| formula | space group | system | functional | remark | result | experimental value |
|---|---|---|---|---|---|---|
| Pb$_4$S$_3$Se | #65 | neutral Se-on-Pb antisite (site 3 of 4), 32-atom cell, chemical potentials of the pure elements | r2SCAN | - | formation energy E$_f$ 2.47 eV | - |
| gamma-O$_5$Ti$_3$ | #15 | S-on-O substitution (site 1 of 3), site fraction 1/20 | GFN1-xTB (tight binding) | - | average DOS within approximately ±0.4 eV of the Fermi level 1.425 states/eV per atom | - |
| Mo$_2$SSe$_5$W | #8 | - | r²SCAN+D3(BJ) | - | orientationally averaged effective hole mass (harmonic average) 0.836 m_0 | - |
| H$_2$PdZr$_2$ | #139 | (100)-oriented surface, t$_{film}$ = 9.5 Å | HSE12s+SOC | - | average DOS within approximately ±0.2 eV of the Fermi level 0.648 states/eV per atom | - |
| Pt$_2$SnY | #194 | (10$\bar{1}$0)-oriented surface, t$_{film}$ = 7.8 Å | PBEsol | - | average DOS within approximately ±0.2 eV of the Fermi level 0.699 states/eV per atom | - |
| Li2O | P42/mnm | (001) surface, 4.6 Å film | LDA | - | conduction band minimum below the vacuum level 2.39 eV | - |
| Co$_3$MoSi$_4$ | #146 | Al-on-Si substitution (next to 6 Co, 1 Mo and 6 Si), site fraction 1/16 | r²SCAN-L | doubtful: it includes the strain energy of another functional's geometry | substitution energy -0.15 eV | - |
| Mg$_3$Ni$_4$Sc | #123 | - | BLYP | doubtful: it includes the strain energy of another functional's geometry | formation energy -0.34 eV/atom | - |
| C$_3$Nb$_2$VW | #160 | (11$\bar{2}$0)-oriented surface, t$_{film}$ = 4.6 Å | optB88-vdW | doubtful: it includes the strain energy of another functional's geometry | specific surface energy 3.07 J/m2 | - |
| T-NbO$_4$Y | - | (001)-oriented surface, t$_{film}$ = 8.2 Å | SCAN+rVV10 | - | ionization potential (IP) 7.60 eV | - |
| GeRhTi | #194 | (10$\bar{1}$0)-oriented surface, t$_{film}$ = 11.2 Å | r2SCAN | - | specific surface energy 1.96 J/m2 | - |
| AgCu$_2$Ni | #139 | - | r2SCAN | - | formation energy 0.16 eV/atom | - |
| AuMoV$_2$ | #129 | (100)-oriented surface, t$_{film}$ = 9.2 Å | r²SCAN+SOC | - | WF 4.02 eV | - |
| N$_2$RbV | #227 | - | vdW-DF3-opt1 | - | arithmetic mean of the Voigt and Reuss shear moduli 37.52 GPa; Hill Young's modulus E$_H$ 101.4 GPa; second-order elastic constant C$_{11}$ 143.7 GPa; second-order elastic constant C$_{12}$ 97.87 GPa | - |
| Au$_2$Pd$_8$Te | #12 | (100)-oriented surface, t$_{film}$ = 6.9 Å | PBEsol | - | specific surface energy 1.78 J/m2 | - |
| CoCuNiSi | #216 | Mn-on-Co substitution, site fraction 1/8 | r2SCAN | doubtful | substitution energy 0.08 eV | - |
| CsFeO$_8$S$_2$ | #147 | N-on-O substitution (2-fold site), 4.17% N doping | PBEsol+DMFT | not the ground state | highest long-lived on-site d-electron moment in the paramagnetic (PM) phase 4.734 μ_B; largest equal-time local magnetic moment of any d shell 4.758 μ_B | - |
| As$_2$F$_{12}$Mn | - | 2D slab | PBEsol | - | maximum spin magnetic moment on a single atom 4.346 μ_B | - |
| orthorhombic AgCNS | Pnnm | W substituting for Ag, 1 in 8 | PBEsol | doubtful | calculated HOMO-LUMO gap 0.136 eV | - |
| CoRu$_3$Sc$_4$ | #139 | (100)-oriented surface, t$_{film}$ = 11.1 Å | SevenNet-0 (machine-learned potential) | - | specific surface energy 1.67 J/m2 | - |
| AgCaLaSi$_3$ | #69 | - | AM05 | - | average DOS within approximately ±0.4 eV of the Fermi level 0.366 states/eV per atom | - |
| Pb5SnS3Se3 | P3m1 | - | HSE06 | doubtful: it includes the strain energy of another functional's geometry | formation energy -0.54 eV/atom | - |
| SnO2 | Pnma | - | MACE-MPA-0 (machine-learned potential) | - | V/N 12.2 Å^3/atom | SnO2 (P42/mnm): volume = 11.92 Å³/atom (diffraction) |
| Cr$_2$Ta | #227 | Sc-on-Ta substitution, site fraction 1/8 | LAK | - | average DOS within approximately ±0.4 eV of the Fermi level 0.713 states/eV per atom | - |
| AgPdZn$_2$ | #225 | Cu-on-Pd substitution, site fraction 1/8 | SOGGA | doubtful: it includes the strain energy of another functional's geometry | substitution energy 0.98 eV | - |
| Cs2TlMnCl6 | Fm-3m | (110) surface, 7.5 Å film | PBEsol | - | ionization potential (IP) 5.37 eV | - |
| Al$_5$CuPtSr | #44 | - | PBEsol | - | V/N 18.2 Å^3/atom | - |
| SrZnOTe | P63mc | (11-20) surface, 6.2 Å film | HSE06 | - | conduction band minimum below the vacuum level 2.08 eV | - |
| In4N3As | P3m1 | neutral In vacancy (site 3 of 4), 32-atom cell, from the pure elements | PBEsol | doubtful | formation energy E$_f$ -0.21 eV | - |
| HfGeSi2O8 | Cmm2 | - | SevenNet-0 (machine-learned potential) | - | softest optical mode frequency at q = 0 (negative if unstable) 102.9 cm-1 | - |
| Fe$_2$InZr$_2$ | #127 | Na-on-Zr substitution, site fraction 1/12 | r2SCAN | - | cell length a 7.226 Å; c lattice constant 3.495 Å; average nearest-neighbor distance at the 6-coordinate dopant site 2.838 Å; change in average atomic volume 0.838 % | - |
| rhombohedral Bi2ScAlO6 | R3, rhombohedral | - | PBEsol | doubtful | orientationally averaged effective hole mass (harmonic average) 1.934 m_0 | - |